Task: estimate the DFT (r2SCAN) result for the (11-20) face of BaAlSi (space group P-6m2) (film thickness 8.6 Å).
Answer: surface energy 0.9 J/m²

When YSb (Fm-3m) is measured, the volume is 29.28 Å³/atom (diffraction).
Q: What does DFT-PBEsol give for rock-salt yttrium antimonide?
A: The average volume per atom is 29 Å³ per atom.

Q: What does DFT (r2SCAN) give for the (10-10) surface of Ga6AsP2Sb3 (space group P31m) (12.5 Å film)?
A: The electron affinity is 4.0 eV.

Task: estimate the DFT-PBEsol result for P substituting for S in a sheet of SnS2 (1 in 24).
Answer: net μ_spin per cell 1 Bohr magnetons and highest spin magnetic moment among all atomic sites 0.290 Bohr magnetons

Task: estimate the DFT (r2SCAN) result for the (11-20) face of LiScS2 (space group P-6m2) (film thickness 4.3 Å).
Answer: electron affinity 3.4 eV

Task: estimate the DFT (LDA) result for HfMoP2 (space group Imm2).
Answer: density of states within about 0.2 eV of the Fermi energy 0.209 states/eV per atom and mean carrier speed at the Fermi energy 2.933 10⁵ m/s

Q: What does DFT-PBE give for a phosphorus-on-selenium substitution (P_Se) in ordered ZnS0.75Se0.25 (space group Amm2) (1 out of 4)?
A: The energy of substitution is 2.0 eV.

Task: estimate the rev-vdW-DF2 result for ordered W0.5Mo0.5S1.5Te0.5 (space group Pm) (remark: without LO-TO splitting).
Answer: highest-frequency Γ mode without LO–TO splitting 419 cm⁻¹

Q: What does PBE+D3(BJ) give for a neutral sulfur self-interstitial (S_i) in ordered W0.5Mo0.5SSe (space group P-6m2) (24-atom simulation cell)?
A: The maximum host-atom displacement is 0.971 Å.

Q: What does PBE+D3 give for the (010) surface of Ge7C (space group Cm) (9.5 Å film)?
A: The density of states within about 0.2 eV of the Fermi energy is 0.243 states/eV per atom.

Task: estimate the SevenNet-0+D3(BJ) (machine-learned potential) result for RbNaTe (space group F-43m).
Answer: average volume per atom 41 Å³ per atom

As measured, CdO (Fm-3m) has a mean surface energy of 0.5 J/m² (rough surface enthalpy from heat of dissolution of powder, heat of solution calorimetry).
Q: What does DFT (r2SCAN) give for the (10-10) face of wurtzite cadmium oxide (film thickness 9.4 Å)?
A: The surface energy is 0.9 J/m².

Task: estimate the DFT-PBEsol result for a neutral In-on-Ga antisite (next to 3 As and 1 Sb) in In3Ga3As4Sb2 (space group P1) (24-atom cell).
Answer: mean radial displacement of the defect's first coordination shell (positive outward) 0.108 Å and maximum host-atom displacement 0.128 Å

Task: estimate the DFT-PBE result for HgMnTe2 (space group P-4m2).
Answer: calculated widest band gap in the vicinity of the Fermi level 0.634 eV and calculated electronic gap between occupied and empty levels 0.634 eV

Task: estimate the DFT-PBEsol result for a neutral vacant boron site (Va_B) in Ni20B6Sn3 (space group Fm-3m) (29-atom host supercell, chemical potentials taken from the elemental phases) (remark: doubtful).
Answer: formation enthalpy 2.0 eV

Task: estimate the r2SCAN+rVV10 result for the (001) surface of RuRhO4 (space group P21/c) (10.3 Å film).
Answer: density of states within about 0.2 eV of the Fermi energy 0.456 states/eV per atom

In experiments on GaS (P63/mmc), the volume is 21.57 Å³/atom (diffraction).
Q: What does DFT (LDA) give for gallium(II) sulfide (space group P-6m2)?
A: The average volume per atom is 21 Å³ per atom.

Q: What does DFT-PBE give for the (100) surface of γ-Nb4N3 (space group I4/mmm) (10.9 Å film)?
A: The density of states within about 0.2 eV of the Fermi energy is 0.459 states/eV per atom.

Q: What does DFT-PBEsol give for the (11-20) face of GaBSb2 (space group R3m) (film thickness 6.0 Å)?
A: The surface energy is 0.5 J/m².

Q: What does HSE06@PBE give for the (11-20) face of ordered Ga0.5Al0.5N (space group R3m) (film thickness 4.7 Å)?
A: The ionization potential (IP) is 6.2 eV.

Q: What does DFT-PBEsol give for a tin-on-indium substitution (Sn_In) in InAl3C3 (space group P-6m2) (1 out of 4)?
A: The unit-cell parameter a is 3.401 Å, the c is 9.434 Å, the ⟨dNN⟩ (dopant site, 2-fold coordination) is 2.081 Å and the lattice volume change on a per-atom basis is -0.159 %.

When Sb2Se3 (Pnma) is measured, the electron affinity is 4.15 eV.
Q: What does SCAN give for a sheet of Sb2Se3 (space group Pnma) (2 layers)?
A: The electron affinity is 4.2 eV.

Task: estimate the DFT-PBEsol result for the (001) face of ordered Hf0.5Zr0.5O2 (space group P2_1) (film thickness 15.9 Å) (remark: doubtful: it includes the strain energy of another functional's geometry).
Answer: surface energy 2.7 J/m²

Q: What does DFT-PBEsol give for a carbon-on-nitrogen substitution (C_N) (next to 4 In, 1 Sc and 1 Y) in ordered YSc0.5In0.5N2 (space group P4mm) (1 out of 16)?
A: The energy of substitution is 3.4 eV.